Compound  Space group  System  experiment  Method  Remark  Result
monoclinic Ga4Se3STe2  Cm, #8  -  -  DFT-PBEsol  -  volume 27.4 A^3/atom
tetragonal MnFe2F8  I-42m, #121  (101)-oriented surface, 4.3 Å thick film  -  DFT-r2SCAN  not the ground state  electron affinity χ 6.75 eV
tetragonal CsO4Br  I41/amd, #141  neutral vacancy on the Br sublattice, 24 atoms per supercell  -  DFT-HSE06  -  calculated largest spacing between adjacent energy levels near the Fermi level 1.967 eV; calculated HOMO-LUMO energy gap ΔE_HL 1.624 eV
tetragonal CsKPdH4  I-4m2, #119  (100)-oriented surface, 9.1 Å thick film  -  DFT-HSE06  -  surface energy per unit area 0.15 J m-2
Sr2YTaO6  I4/m  -  -  DFT-r2SCAN  -  formation energy -3.50 eV per atom
monoclinic Nb2VSe4  C2/m, #12  (010)-oriented surface, 3.4 Å thick film  -  DFT-r2SCAN  not the ground state  surface energy per unit area 0.71 J m-2
orthorhombic NbPd5Ag2  Fmmm, #69  -  -  MACE-MPA-0 (machine-learned potential)  -  volume 16.2 A^3/atom
orthorhombic PtPd2Ni5  Pmm2, #25  neutral antisite Pd on the Ni sublattice (site 5 of 5), 32 atoms per supercell  -  PBEsol+DMFT  -  largest long-lived d-shell local moment in the paramagnetic state 0.543 μB; highest instantaneous on-site magnetic moment of the d electrons 1.060 μB
tetragonal TiZn  P4/mmm, #123  -  -  LDA (VWN)  -  DOS within ~0.2 eV of E_F 1.068 states/eV per atom; mean carrier speed at the Fermi energy 3.060 10⁵ m/s
monoclinic Sc4PSe2S  P2/m, #10  neutral antisite P on the Se sublattice (site 1 of 2), 32-atom supercell, elemental reference states  -  DFT-r2SCAN  -  formation energy E_f 0.17 eV
orthorhombic Rh5In6  Immm, #71  (001)-oriented surface, 13.6 Å thick film  -  PET-MAD-S 1.6 (machine-learned potential)  -  surface energy per unit area 1.19 J m-2
monoclinic Hf2S3Se  Pm, #6  -  -  r²SCAN+rVV10  -  calculated lowest direct band-gap energy E_dir 1.267 eV
trigonal Y2Ge  P31m, #157  substitutional Pb impurity at the Ge site (site 2 of 2), 1 in every 9 substituted  -  r²SCAN+SOC  doubtful: it includes the strain energy of another functional's geometry  substitutional energy 0.42 eV
orthorhombic Mg3Al13  Amm2, #38  neutral vacancy on the Al sublattice (site 7 of 7), 32 atoms per supercell  -  WC  doubtful: the k-mesh, or the interpolation on it, may be too coarse  DOS within ~0.4 eV of E_F 0.369 states/eV per atom
tetragonal LaCu2GaSn  P4/nmm, #129  (100)-oriented surface, 10.9 Å thick film  -  r²SCAN+SOC  doubtful: the cells may differ in a second way, such as a distortion that only some of them made, so their differences needn't come from the stated change  surface energy per unit area 1.25 J m-2
tetragonal SrMnNiAs2  I-4m2, #119  (100)-oriented surface, 6.0 Å thick film  -  DFT-r2SCAN  -  work function 3.76 eV
skippenite (Bi2Se2Te)  R-3m, #166  -  Bi2Se2Te (alloy, R-3m): band gap 0.25 eV (ARPES at 10-80 K)  rVV10  -  calculated largest spacing between adjacent energy levels near the Fermi level 0.456 eV; calculated HOMO-LUMO energy gap ΔE_HL 0.456 eV
V3Mo3B4  C2  Nb substituting for V (6-fold site), 1 in 9  -  DFT-r2SCAN  -  a 8.269 Å; unit-cell edge length b 8.309 Å; lattice constant c 3.115 Å; average distance from the impurity site to the 6 nearest atoms 2.358 Å; per-atom volume change ΔV/V_0 1.504 %
trigonal SrBeSbH  P3m1, #156  substitutional Sn impurity at the Sb site, 1 in every 9 substituted  -  DFT-HSE06  doubtful: it includes the strain energy of another functional's geometry  substitutional energy 1.81 eV
monoclinic Mg4SnTe2Se3  Cm, #8  -  -  vdW-DF2  doubtful  hole effective mass m_h* harmonically averaged over directions 1.042 m0
tetragonal Nb2VFe  P4/mmm, #123  -  -  DFT-r2SCAN  -  calculated energy gap 0.00 eV
rhombohedral CdPbO3  R-3, #148  (0001)-oriented surface, 10.0 Å thick film  -  MACE-MPA-0 (machine-learned potential)  -  surface energy per unit area 0.58 J m-2
KSnH  Ama2  (100) surface, 14.0 Å film  -  DFT-PBEsol  -  surface energy per unit area 0.48 J m-2
hexagonal LuFe2  P63/mmc, #194  substitutional Ti impurity at the Lu site, doped with 8.33% titanium  -  DFT-PBEsol  doubtful  a 4.930 Å; lattice constant c 8.059 Å; average distance from the impurity site to the 16 nearest atoms 2.883 Å; per-atom volume change ΔV/V_0 -1.185 %
Zn3S2Se  Cmc21  (110) surface, 11.3 Å film  -  DFT-HSE06  -  surface energy per unit area 0.38 J m-2
orthorhombic Ga4AlPSb4  Imm2, #44  -  -  DFT-PBEsol  -  bulk modulus K 57 GPa
InAlO3  -  (100) surface slab, thickness ≈ 10 Å, indices referred to the ordered cell  -  DFT-HSE06  -  calculated energy gap 3.33 eV
monoclinic MnRh3Pt  P21/m, #11  (010)-oriented surface, 5.7 Å thick film  -  DFT-PBEsol  not the ground state  work function 5.04 eV
rhombohedral Ge5Si4C  R3m, #160  (11-20)-oriented surface, 5.7 Å thick film  -  mBEEF  -  DOS within ~0.2 eV of E_F 0.224 states/eV per atom
MgCu2SiSe3Te  Cm  (010) surface, 16.3 Å film  -  HISS  -  electron affinity χ 3.63 eV
rhombohedral SnGe4S4Te  R3m, #160  (11-20)-oriented surface, 7.8 Å thick film  -  TM  -  electron affinity χ 4.00 eV
rhombohedral germanium diiodide  R-3m, #166  -  -  DFT (LDA)  -  conduction-band effective mass 0.28 m0